1. orthorhombic cesium lead tribromide (#62), +1.6% uniaxial strain parallel to [010]: DD-r2SCANH theoretical min. direct gap 4.867 eV
2. monoclinic zirconium oxide, -1.2% uniaxial strain parallel to [010]: DFT (r2SCAN) theoretical min. direct gap 4.257 eV [experiment: unstrained ZrO2 (monoclinic, P21/c): smallest direct gap = 5.3 eV (electron energy loss spectroscopy)]
3. ordered Mg₀.₇₅Hg₀.₂₅S (#65): evGW@r2SCAN theoretical min. direct gap 1.560 eV
4. Cs₂SSb₂SeTe₂ (#1), in the Rb₂Sb₂STe₂Se lattice: hybrid DFT (HSE06) theoretical min. direct gap 1.947 eV
5. Ba₂BrCIN₂ (#8), P = 3 GPa: DFT (r2SCAN) theoretical min. direct gap 4.326 eV
6. S₃Se₃SnW₂ (#8), (001) in-plane biaxial strain of +1.6%: r2SCAN50 theoretical min. direct gap 2.501 eV
7. PbCl2 (P21/m), +1% biaxial strain in the (100) plane: DSH theoretical min. direct gap 5.712 eV [experiment: PbCl2 (Pnma): band gap = 4.86 eV (probably a direct gap, at an unstated temperature, from optical spectra, on microcrystals embedded in NaCl)]
8. MgZnSi2N4 (I-4): evGW@r2SCAN theoretical min. direct gap 5.393 eV
9. K2MgSnS4 (I-42m), on the lattice of K2MgGeS4: hybrid DFT (HSE06) theoretical min. direct gap 3.824 eV
10. BrCl₂I₃Y₂ (#1): rVV10 theoretical min. direct gap 2.747 eV
11. zinc blende boron nitride, uniaxial [111] strain of -1.5%, laterally clamped: GLLB-SC theoretical min. direct gap 11.26 eV [experiment: BN (hexagonal (layered), P63/mmc): smallest direct gap = 6.42 eV (film, 300 K, photocurrent excitation spectroscopy)]
12. diamond (carbon), -0.5% uniaxial strain parallel to [110]: PBEsol+D3 theoretical min. direct gap 5.550 eV [experiment: unstrained C (Fd-3m): smallest direct gap = 7.3 eV (ultraviolet reflectance with Kramers-Kronig analysis)]
13. MgZn5O6 (P-3m1): B3LYP theoretical min. direct gap 3.531 eV
14. GeO₄Ti (#119), (110) in-plane biaxial strain of -1.2%: hybrid DFT (HSE06) theoretical min. direct gap 4.317 eV, strain energy per atom 2.842 meV per atom, mean biaxial stress (tension positive) -3.500 GPa
15. As₂OSSe (#1), (010) in-plane biaxial strain of -1.6%: HSE06+D3(BJ) theoretical min. direct gap 1.476 eV, strain energy per atom 1.452 meV per atom, mean biaxial stress (tension positive) -0.766 GPa
16. Mg₃BN₃ (magnesium boronitride) (#123): N12-SX theoretical min. direct gap 1.655 eV